First-principles data

Crystal, Symmetry, System, Theory, Remark, Result, experimental value
PdTa, P4/nmm, -, PBEsol, -, density of states within about 0.2 eV of the Fermi level 0.547 states/eV per atom; mean Fermi velocity 4.504 10⁵ m/s, -
face-centered cubic aluminium, -, -, HSE06, -, computed band gap 0.00 eV, "band gap 0 eV (a metal, no gap)"
Au3Ag2, Immm, -, HSE12, -, density of states within about 0.2 eV of the Fermi level 0.220 states/eV per atom, -
AlZr4C2As, P-6m2, -, PET-OMAD-S (machine-learned potential), -, bulk modulus 133 GPa, -
ZrTiS4, Imma, -, LDA, doubtful: the cell and its end members may not have kept one structure, energy of mixing from TiS2 and ZrS2 in the Fd-3m structure 13.98 meV/atom, -
ordered TiSi0.75Ge0.25, C2/m, -, optB86b-vdW, -, density of states within about 0.2 eV of the Fermi level 0.583 states/eV per atom, -
burnt lime, P63/mmc, -, r²SCAN, without LO-TO splitting, top optical phonon 535 cm⁻¹, CaO (Fm-3m): highest zone-centre phonon 295 cm⁻¹ (infrared dielectric response)
VMg3O4, P2/c, -, PBEsol, -, lowest optical phonon at the zone centre (negative if imaginary) 126.4 cm⁻¹, -
InHf3N, Pm-3m, -, SCAN, -, energy of formation -0.84 eV per atom, -
AgCsSe, P63/mmc, -, LDA, doubtful: it includes the strain energy of another functional's geometry, energy of formation -0.66 eV per atom, -
beryllium monoxide, P42/mnm, -, LDA+U, -, lowest optical phonon at the zone centre (negative if imaginary) 180.9 cm⁻¹; mean electronic relative permittivity 3.017; long-wavelength refractive index (mean over directions) 1.737; birefringence (extraordinary less ordinary index) -0.015, "BeO (alpha, P63mc): electronic permittivity 3 (300 K, approximate); BeO (bromellite, P63mc): size of the birefringence 0.015 (at 589 nm); BeO (hexagonal, P63mc): refractive index 1.72 (at 589 nm)"
ZrHfSe2Te2, P-3m1, "+1% biaxial strain parallel to (0001), zero out-of-plane strain", rVV10, -, "density of states within about 0.2 eV of the Fermi level 0.259 states/eV per atom; energy relative to the unstrained cell 1.881 meV/atom; mean in-plane stress, positive in tension 1.056 GPa", -
Bi2Ca2Sr3O2, P-4m2, -, vdW-DF3-opt2, -, volume 26.6 Å³ per atom, -
CaY3Pt4Cd2, C2, -, r2SCAN+SOC, doubtful: it includes the strain energy of another functional's geometry, energy of mixing from Ca2Pt2Cd and Y2Pt2Cd in the Immm structure -1.489 meV/atom, -
alpha-elemental boron, -, "uniaxially strained by +2.25% along [11-20], zero transverse strain", HSE06, -, computed band gap 2.25 eV, unstrained B (phase not stated): band gap 1.53 eV (298 K)
Cu2IrHf, P4/mmm, at the lattice parameters of HfIrRh2, r²SCAN, -, resistivity from phonons at 300 K (in the basal plane) 22.14 μΩ cm; resistivity from phonons at 300 K (along c) 56.07 μΩ cm; electron-phonon coupling constant λ 0.485; electrons' mean free path at 300 K 4.447 nm, -
NiPtIrTi, Pmmm, -, HSE06, "doubtful: the cells may be in different spin or electronic states, so their differences needn't come from the stated change", volume 13.5 Å³ per atom, -
ordered Ti0.5Zr0.5B2, P6/mmm, -, PBEsol, -, energy of formation -1.09 eV per atom, -
Ge2LaNbO6, R3, -, HSE06, -, computed band gap 3.46 eV, -
Cd5SSe3Te, R3m, -, Stillinger-Weber (force field), -, elastic constant C44 27.41 GPa; Poisson's ratio (Hill average) 0.263; longitudinal speed of sound in a polycrystal 3.995 km/s; transverse speed of sound in a polycrystal 2.265 km/s; elastic Debye temperature 246.2 K, -
GaZnTiTa, I-4m2, -, r²SCAN, -, density 9.717 g/cm³; mean distance to the nearest neighbour 2.801 Å; lattice constant a 3.963 Å; lattice constant c 7.921 Å; mean distance from the Ta site to its 12 nearest neighbours 2.802 Å, -
AlGa4InAs6, P3m1, -, r²SCAN, -, density 5.082 g/cm³; mean distance to the nearest neighbour 2.472 Å; lattice constant a 4.046 Å; lattice constant c 20.06 Å; mean distance from the As site to its 4 nearest neighbours 2.489 Å, -
AlHf2C, R-3m, -, r2SCAN+SOC, -, energy of formation -0.76 eV per atom, -
Au3Ge, Pm-3m, -, PBEsol, -, volume 17.4 Å³ per atom, -
ordered Si0.5Ge0.125Sn0.375, P-43m, -, PBEsol, -, bulk modulus 65 GPa, -
AlAgZr2, P4/mmm, -, HSE06, -, bulk modulus 109 GPa, -
Ga3InPAs3, R3m, -, r²SCAN, -, lattice constant a 4.043 Å; lattice constant c 39.83 Å; density 5.121 g/cm³; mean distance to the nearest neighbour 2.460 Å; shortest distance from As to its first shell of neighbours 2.438 Å; longest distance from As to its first shell of neighbours 2.559 Å, -
AlGa4P4As, I-4m2, -, HSE06, -, volume 20.9 Å³ per atom, -
indium monoantimonide, R-3m, -, HISS, -, computed band gap 0.00 eV, "InSb (sphalerite, F-43m): band gap 0.17 eV (300 K, direct)"
SbAlPAs, Cc, -, PBEsol, -, energy of formation -0.08 eV per atom, -
monoclinic TaBiBa2O6, -, [001] axis strained uniaxially by -2%, r²SCAN, without LO-TO splitting, top optical phonon 784 cm⁻¹, -
VTlBr6, C2/m, -, rev-vdW-DF2, without LO-TO splitting, top optical phonon 232 cm⁻¹, -